DFT results

At the DFT-HSE06 level, PdPtSi (space group P4/nmm, No. 129) (1 + 1 superlattice) shows an average DOS within approximately ±0.4 eV of the Fermi level of 0.230 states/eV per atom.
According to revM11, Mg₂SnGeO₆ (space group Amm2, No. 38) (2 + 2 superlattice) has a photon energy at which the absorption coefficient reaches 10 μm⁻¹ of 10.64 eV, a reflectance R at λ = 589 nm of 5.533 %, a n(589 nm) of 1.615, an extinction coefficient k at 589 nm of 0.000, a n(193 nm) of 1.685 and an extinction coefficient k at 193 nm of 0.000.
According to EAM (force field), TaTiCo₂Pt₂Al₂ (space group P2/m, No. 10) (2 + 2 superlattice) has a G_VRH of 50.61 GPa, a Young's modulus (Voigt–Reuss–Hill average) of 138.1 GPa, a Poisson's ratio ν_H in the Hill approximation of 0.364, a polycrystalline longitudinal sound velocity of 4.613 km s⁻¹, a transverse wave speed c_T in a polycrystalline solid of 2.132 km s⁻¹ and a Debye temperature Θ_D from the average sound velocity of 291.6 K.
At the PET-MAD-S 1.6 (machine-learned potential) level, Mg₃ZnSe₄ (space group P-43m, No. 215) shows a Poisson's ratio ν_H in the Hill approximation of 0.325, a polycrystalline longitudinal sound velocity of 4.576 km s⁻¹, a transverse wave speed c_T in a polycrystalline solid of 2.331 km s⁻¹ and a Debye temperature Θ_D from the average sound velocity of 264.5 K.
At the PET-OMAD-S+D3(BJ) (machine-learned potential) level, CdI2-type SiS₂ shows an average volume per atom of 17 Å3/atom. Measurements on SiS2 (I-42d) find a volume of 21.34 Å³/atom (diffraction).
At the LDA (VWN) level, ZrPdCuIn (space group P42/mmc) shows an average DOS within approximately ±0.4 eV of the Fermi level of 0.444 states/eV per atom.
According to MACE-MPA-0+D3(BJ) (machine-learned potential), CuHg₂BSe₂S₂ (space group P-4, No. 81) (2 + 2 superlattice) has a bulk modulus B of 69 GPa.
According to DFT-PBEsol, ZrMnCoSn (space group F-43m, No. 216) has an average DOS within approximately ±0.4 eV of the Fermi level of 0.856 states/eV per atom.
At the PET-OMat-S (machine-learned potential) level, Ti₂Co₂SiGe (space group P2₁/m, No. 11) (2 + 2 superlattice) shows a G_VRH of 83.58 GPa, a Young's modulus (Voigt–Reuss–Hill average) of 215.0 GPa, a highest phonon frequency at q = 0 for the cell used in the calculation of 427.9 cm-1, a Poisson's ratio ν_H in the Hill approximation of 0.286, a polycrystalline longitudinal sound velocity of 6.566 km s⁻¹ and a transverse wave speed c_T in a polycrystalline solid of 3.595 km s⁻¹.
At the r2SCAN+rVV10 level, Nb₂Ta₂AlGa (space group P-6m2, No. 187) (1 + 1 superlattice) (remark: doubtful: it includes the strain energy of another functional's geometry) shows an E_f of -0.2 eV/atom.
According to DFT-r2SCAN, hexagonal Gd2O3 (space group P-3m1) has an average volume per atom of 14 Å3/atom. Experiment gives Gd2O3 (Ia-3) a volume of 15.70 Å³/atom (diffraction).
According to DFT-PBEsol, Pd₂AlCu (space group Pmmm, No. 47) (3 + 3 superlattice) has a Debye temperature Θ_D from the average sound velocity of 372.6 K.
According to DFT-PBEsol, Ti₂TaMoCu₂ (space group P2₁/m, No. 11) (2 + 2 superlattice) has an E_f of -0.1 eV/atom.
According to SCAN+rVV10, Ta₅Ru (space group C2/m, No. 12) (remark: doubtful: it includes the strain energy of another functional's geometry) has an E_f of -0.2 eV/atom.
According to DFT (LDA), CaCuAuSn₂ (space group P2/m, No. 10) (1 + 1 superlattice) has a calculated VBM–CBM gap of 0.0 eV.
At the DFT-PBEsol level, FeIr₂Co (space group P4/mmm, No. 123) shows an average volume per atom of 12 Å3/atom.